Simulation summary

Na2PtO2 in Immm
functional: TPSS
theoretical smallest direct gap: 2.049 eV

PTaF8 in Cmmm, on the lattice of AsTaF8
functional: PBE+D3(BJ)
theoretical smallest direct gap: 2.573 eV

WMoO4 in Cm
functional: DFT (r2SCAN)
theoretical smallest direct gap: 1.532 eV

La3Ti2N3O4 in I-4m2
functional: PBEsol0
theoretical smallest direct gap: 2.880 eV

GeSb2Se4, freestanding sheet
functional: DFT (LDA)
remark: doubtful: the gap is so narrow that the bands may be crossed or inverted
theoretical smallest direct gap: 0.393 eV

rutile GeO2 in P42/mnm
functional: MS2
theoretical smallest direct gap: 1.474 eV
lab value: band gap 4.68 eV (rutile, 10 K, optical absorption)

Pb2InNbO6 in Amm2, +2% isotropic strain within the (100) plane
functional: hybrid DFT (HSE06)
theoretical smallest direct gap: 3.898 eV

Zn2Cd4SeTe5 in Pmm2
functional: DFT (PBEsol)
theoretical smallest direct gap: 0.634 eV

GeSi2N4 in Cc, ε = -3% along [001], all other strain components zero
functional: HSE06@PBE
theoretical smallest direct gap: 5.153 eV

WMoS2Te2 in P3m1
functional: DFT (LDA)
remark: doubtful: the gap is so narrow that the bands may be crossed or inverted
theoretical smallest direct gap: 1.372 eV

Li6NBr3 in Fm-3m
functional: GW (G0W0 from PBE)
theoretical smallest direct gap: 3.730 eV

PbCdSe2 in R3m
functional: DFT (PBEsol)
theoretical smallest direct gap: 1.540 eV